{"compound": "ordered Mg0.5Hg0.5Se", "space_group": "I-42d", "method": "HSE06", "remark": "without LO-TO splitting", "highest Γ-point phonon frequency [cm⁻¹]": 285}
{"compound": "Au3HgTa4Zr4", "space_group": "I4mm", "method": "SOGGA", "volume per atom [Å^3/atom]": 19}
{"compound": "cuprous telluride (Cu2Te)", "space_group": "P63/mmc", "method": "SG4", "remark": "without LO-TO splitting", "highest Γ-point phonon frequency [cm⁻¹]": 220}
{"compound": "N2NaTa", "space_group": "R-3m", "method": "r²SCAN", "electron band mass [m_e]": 0.61}
{"compound": "O4WZr", "space_group": "Imm2", "method": "SOGGA", "volume per atom [Å^3/atom]": 20}
{"compound": "Cd2MgO2S2Zn", "space_group": "Pm", "method": "PBEsol", "m_h* (harmonic average over directions) [m_e]": 0.443, "isotropic shear modulus μ (Hill approximation) [GPa]": 19.91, "Hill-averaged Young's modulus [GPa]": 55.41, "frequency of the highest optical mode at Γ in the computed cell [cm⁻¹]": 552.0, "energy relative to the composition-weighted average of MgCd2ZnO4 and MgCd2ZnS4 in their Pm forms [meV per atom]": 3.453, "ν (Hill average)": 0.391}
{"compound": "Bi3P4S4Sb", "space_group": "P1", "method": "r2SCAN+D3(BJ)", "m_h* (harmonic average over directions) [m_e]": 0.363, "frequency of the highest optical mode at Γ in the computed cell [cm⁻¹]": 464.7}
{"compound": "Ge3S2Se3Sn2", "space_group": "R3m", "method": "HSE06", "heat of formation [eV/atom]": -0.2}
{"compound": "Al3AsP2", "space_group": "I-4m2", "system": "(001) biaxial strain, ε = +0.5%", "method": "PET-OMat-S (machine-learned potential)", "volume per atom [Å^3/atom]": 22}
{"compound": "CTi6", "space_group": "Cmmm", "method": "r²SCAN", "heat of formation [eV/atom]": -0.3}
{"compound": "CaZrO3", "space_group": "R-3c", "method": "HSE06", "volume per atom [Å^3/atom]": 13, "observed": "CaZrO3 (Pm-3m): volume 12.99 Å³/atom (diffraction)"}
{"compound": "CaInSY2", "space_group": "P4/mmm", "method": "HSE06", "calculated electronic band gap [eV]": 0.0}
{"compound": "CGe13", "space_group": "I-4m2", "system": "(001) biaxial strain, ε = -2%", "method": "AM05", "electronic density of states near the Fermi level (within about 0.4 eV) [states/eV per atom]": 0.079}
{"compound": "InSr4Zn", "space_group": "P4/mmm", "system": "under uniaxial strain of +2.4% in the [001] direction", "method": "r2SCAN+SOC", "electronic density of states near the Fermi level (within about 0.2 eV) [states/eV per atom]": 0.790, "energy difference ΔE with respect to the unstrained lattice [meV per atom]": 1.935, "axial stress under uniaxial loading (tensile positive) [GPa]": 0.565}
{"compound": "GeSiSn", "space_group": "P-3m1", "method": "HSEsol+SOC", "volume per atom [Å^3/atom]": 25}
{"compound": "AlCaGaS2Se2", "space_group": "P21", "system": "(010) biaxial strain, ε = +1.6%", "method": "PBEsol", "calculated min. direct gap [eV]": 1.299}
{"compound": "Ga3Al3TeSe2S3", "space_group": "P31m", "method": "r2SCAN+rVV10", "volume per atom [Å^3/atom]": 24}
{"compound": "Al3AsNP", "space_group": "Imm2", "system": "under uniaxial strain of +1% in the [010] direction", "method": "PET-OMat-S (machine-learned potential)", "volume per atom [Å^3/atom]": 18}
{"compound": "strontium hexafluorotitanate (SrTiF6)", "space_group": "Fm-3m", "method": "WC", "volume per atom [Å^3/atom]": 20}
{"compound": "KRbSe", "space_group": "Pnma", "method": "PBEsol+D3(BJ)", "remark": "doubtful: it includes the strain energy of another functional's geometry", "heat of formation [eV/atom]": -1.1}
{"compound": "ordered Cd0.5Zn0.5Te", "space_group": "Pmm2", "system": "(001) biaxial strain, ε = -1%", "method": "PBEsol", "volume per atom [Å^3/atom]": 31}
{"compound": "carbon diselenide (CSe2)", "space_group": "Cmce", "system": "at 4.5 gigapascals", "method": "LDA", "minimum optical phonon frequency ω_min at the Γ point (imaginary modes negative) [cm⁻¹]": 60.08}
{"compound": "MoVB4", "space_group": "P6/mmm", "method": "r²SCAN", "volume per atom [Å^3/atom]": 8}
{"compound": "aluminium vanadate (AlVO4)", "space_group": "P2/c", "method": "CHGNet 0.3.0 (machine-learned potential)", "remark": "doubtful: the cell is unstable against strain in DFT", "isotropic shear modulus μ (Hill approximation) [GPa]": 46.05, "Hill-averaged Young's modulus [GPa]": 127.5, "ν (Hill average)": 0.385, "polycrystalline longitudinal elastic wave velocity v_l [km/s]": 7.687, "v_t (polycrystal) [km/s]": 3.330, "Debye temperature from elastic constants [K]": 529.6}